formula	case	functional	calculated min. direct gap [eV]	experiment
2H-molybdenum ditelluride	-1.5% strain along the [0001] axis, no transverse cell relaxation	DD-r²SCANH	1.319	unstrained MoTe2 (P63/mmc): smallest direct gap 1.06 eV (spectroscopic ellipsometry)